With LAK, we obtain for CsCl-type RbBr a calculated band gap of 4.98 eV. In the lab, RbBr (Fm-3m) shows an optical gap of 6.6 eV (lowest absorption peak).